{"compound": "Ti3Ge", "space_group": "Cmcm", "system": "(100) surface, 9.0 Å film", "method": "HSE12s", "density of states within about 0.2 eV of the Fermi level [states/eV per atom]": 0.595}
{"compound": "Mn2SbVO6", "space_group": "P21/c", "method": "MACE-MPA-0 (machine-learned potential)", "remark": "not the ground state", "lowest optical phonon at the zone centre (negative if imaginary) [cm⁻¹]": 70.92}
{"compound": "Rb₂GeCl₃Br", "space_group": "Fmm2", "method": "HSE06", "volume [Å³/atom]": 33.5}
{"compound": "PtPd₆Au₂(100) slab", "space_group": "C2/m", "system": "4.2-Å-thick slab", "method": "r2SCAN", "mean distance to the nearest neighbour [Å]": 2.698, "distance between the film's outermost nuclei [Å]": 2.828, "shortest distance between two atoms [Å]": 2.604}
{"compound": "ordered Hg₀.₅Zn₀.₅Se", "space_group": "I4̄2d", "method": "r2SCAN", "bulk modulus [GPa]": 57}
{"compound": "VTe2", "space_group": "R3m", "system": "sheet, 4 layers", "experimental value": "VTe2 (P-3m1): work function 4.7 eV (film, 1 layer, (001) face, 300 K, synchrotron photoemission)", "method": "LDA", "remark": "doubtful", "work function [eV]": 5.32}
{"compound": "HfS₃", "space_group": "P2₁/m", "experimental value": "band gap 2.45 eV (monoclinic P2_1/m, single crystal, UV-VIS absorption)", "method": "DD-r2SCANH+SOC", "computed widest gap near the Fermi level [eV]": 2.287, "computed gap between filled and empty levels [eV]": 2.287}
{"compound": "RbLiBr2", "space_group": "Immm", "system": "(100) surface, 6.4 Å film", "method": "r2SCAN", "computed smallest direct gap [eV]": 4.486}
{"compound": "Ca₂Ta₂O₇(110) slab", "space_group": "C2/m", "system": "16.3-Å-thick slab", "method": "MS2", "remark": "doubtful: it includes the strain energy of another functional's geometry", "surface energy [J/m2]": 0.80}
{"compound": "α-MoB₂", "method": "optB86b-vdW", "density of states within about 0.2 eV of the Fermi level [states/eV per atom]": 0.500, "mean Fermi velocity [10⁵ m/s]": 6.365}
{"compound": "half-Heusler TiPtGe", "space_group": "F-43m", "system": "Y substituting for Ti, 1 in 8", "method": "r2SCAN", "remark": "doubtful: the moment doesn't fit the electron count, so bands are partly filled on this k-mesh", "net spin moment of the cell [μB]": 0.691, "largest spin moment on one atom [μB]": 0.086}
{"compound": "Zr₂IrPtSi₂", "space_group": "Pmn2₁", "system": "neutral zirconium-on-iridium antisite (Zr_{Ir}), pure-element reservoirs, 24-atom supercell", "method": "HSE06", "remark": "doubtful: it includes the strain energy of another functional's geometry", "defect formation energy [eV]": 2.50}
{"compound": "GaAl₂C", "space_group": "P6₃/mmc", "system": "cadmium-on-aluminum substitution (Cd_{Al}), 1 in every 36 substituted", "method": "HISS", "density of states within about 0.4 eV of the Fermi level [states/eV per atom]": 0.151}
{"compound": "AuZn5", "space_group": "P-62m", "system": "(10-10) surface, 16.5 Å film", "method": "PET-OMat-S (machine-learned potential)", "surface energy [J/m2]": 0.75}
{"compound": "Co₂ZnSi", "system": "slab model of the (110) surface, thickness t ≈ 11 Å (ordered-cell indices)", "method": "PBEsol", "lattice constant a [Å]": 3.806, "lattice constant b [Å]": 5.959, "mean distance to the nearest neighbour [Å]": 2.346, "height between the outermost atoms [Å]": 9.764}
{"compound": "YNbSn", "space_group": "P4/nmm", "system": "neutral niobium-on-yttrium antisite (Nb_{Y}), periodic cell with 24 atoms", "method": "r2SCAN+D3(BJ)-ATM", "density of states within about 0.4 eV of the Fermi level [states/eV per atom]": 0.713}
{"compound": "Bi₄V₂O₁₁", "space_group": "P1̄", "system": "neutral oxygen vacancy (Vac_{O}) (site 4 of 6), pure-element reservoirs, 34-atom supercell", "method": "LDA", "remark": "doubtful: it includes the strain energy of another functional's geometry", "defect formation energy [eV]": 5.69}
{"compound": "MgPtCuIn(110) slab", "space_group": "F4̄3m", "system": "6.7-Å-thick slab", "method": "r2SCAN+SOC", "surface energy [J/m2]": 1.07}
{"compound": "CoPdNi₄(112̄0) slab", "space_group": "P3m1", "system": "6.3-Å-thick slab", "method": "r2SCAN", "remark": "doubtful: it includes the strain energy of another functional's geometry", "surface energy [J/m2]": 2.08}
{"compound": "NbS", "space_group": "P3m1", "system": "vanadium-on-niobium substitution, 1 in every 18 substituted", "method": "r2SCAN", "density of states within about 0.4 eV of the Fermi level [states/eV per atom]": 0.592}
{"compound": "CaIrO3-type MgGeO₃", "system": "indium-on-germanium substitution (In_{Ge}), with 8.33% indium", "experimental value": "undoped MgGeO3 (Pbca): optical gap 5.68 eV (polycrystal, 295 K, diffuse reflectance)", "method": "HSE12s", "computed widest gap near the Fermi level [eV]": 4.577, "computed gap between filled and empty levels [eV]": 0.218, "net spin moment of the cell [μB]": 1, "largest spin moment on one atom [μB]": 0.192}
{"compound": "ScMo₂Al₃In", "space_group": "Fmm2", "method": "PBEsol", "longitudinal speed of sound in a polycrystal [km/s]": 6.417, "transverse speed of sound in a polycrystal [km/s]": 3.690, "elastic Debye temperature [K]": 473.8}
{"compound": "ordered GaP₀.₄Sb₀.₆(100) slab", "space_group": "Imm2", "system": "8.3-Å-thick slab", "method": "PBEsol+D3(BJ)", "ionization energy [eV]": 4.80}
{"compound": "LiTiP2O7", "space_group": "P21", "system": "neutral O vacancy (site 6 of 7), 44-atom cell", "method": "HSE06", "computed gap between filled and empty levels [eV]": 3.044, "net spin moment of the cell [μB]": 4, "largest spin moment on one atom [μB]": 0.775}
{"compound": "LaZrPd₂(110) slab", "space_group": "P4/mmm", "system": "9.5-Å-thick slab", "method": "PBEsol", "surface energy [J/m2]": 1.12}
{"compound": "CaLaPt₄In₂", "space_group": "P6̄m2", "method": "PBEsol", "computed band gap [eV]": 0.00}
{"compound": "TiIr₇", "space_group": "Fm3̄m", "system": "gold-on-iridium substitution (Au_{Ir}) (next to 10 Ir and 2 Ti), 1 in every 28 substituted", "method": "PBEsol", "substitution energy [eV]": 1.14}
{"compound": "KTaO₃", "space_group": "R3̄", "experimental value": "KTaO3 (perovskite): band gap 3.5 eV (indirect)", "method": "HISS", "computed band gap [eV]": 7.04}
{"compound": "Ag2Cu3NiSn2", "space_group": "Pm", "system": "neutral Ag vacancy (next to 2 Ag, 4 Cu, 2 Ni and 4 Sn), 32-atom cell, from the pure elements", "method": "r2SCAN+rVV10", "defect formation energy [eV]": 0.31}
{"compound": "TaCoAl₂", "space_group": "P4/mmm", "system": "neutral aluminum vacancy (V_{Al}), pure-element reservoirs, 32-atom supercell", "method": "optB88-vdW", "remark": "doubtful: it includes the strain energy of another functional's geometry", "defect formation energy [eV]": 2.89}
{"compound": "Nb₂O₅", "space_group": "C2/m", "system": "cobalt-on-niobium substitution (Co_{Nb}), with 12.5% cobalt", "method": "r2SCAN", "net spin moment of the cell [μB]": 4, "largest spin moment on one atom [μB]": 2.373}
{"compound": "Pt₃AuZn₄(110) slab", "space_group": "P4/mmm", "system": "6.0-Å-thick slab", "method": "r2SCAN+SOC", "work function [eV]": 4.74}